Calculated properties

Fe$_{8}$Ir (space group I4/mmm) was studied in r²SCAN, where its volume equals 12.2 Å3/atom.
Within r²SCAN, Mo$_{24}$AuSi$_{7}$ (space group Im$\bar{3}$) is found to have a volume of 14.7 Å3/atom.
Within r²SCAN, Lu$_{2}$PdO$_{4}$ (space group P2$_{1}$/c) is found to have a volume of 13.2 Å3/atom.
Experimentally, Cu3SbS3 (I-43m) has a volume of 19.51 Å³/atom (diffraction). Within HSE06, Cu$_{3}$SbS$_{3}$ (space group P2$_{1}$2$_{1}$2$_{1}$) is found to have a volume of 20.0 Å3/atom.
Within r²SCAN+rVV10, Rb$_{3}$SmF$_{6}$ (space group P2$_{1}$/c) is found to have a volume of 21.0 Å3/atom.
Within r²SCAN+rVV10, MgBeSe$_{2}$ (space group I$\bar{4}$2d) is found to have a volume of 21.1 Å3/atom.
Within r²SCAN, Mg$_{2}$Pd$_{5}$Sn (space group Pbam) is found to have a volume of 15.8 Å3/atom.
Measurements on PbAs2O4 (P21/c) find a volume of 16.76 Å³/atom (diffraction). Within r²SCAN, PbAs$_{2}$O$_{4}$ (lead arsenite) (space group P2$_{1}$/c) is found to have a volume of 17.4 Å3/atom.
Within r²SCAN+rVV10, Ti$_{4}$SiN$_{3}$ (space group P6$_{3}$/mmc) is found to have a volume of 10.8 Å3/atom.
HfZr$_{2}$Si$_{2}$ (space group P4/mbm) was studied in r²SCAN+rVV10, where its volume equals 18.4 Å3/atom.
Sr$_{2}$LaFe$_{2}$O$_{7}$ (space group I4/mmm) was studied in r²SCAN+U, where its volume equals 12.7 Å3/atom.
Within HSE06, Sr$_{14}$Nb$_{6}$O$_{29}$ (space group P1) is found to have a volume of 14.8 Å3/atom.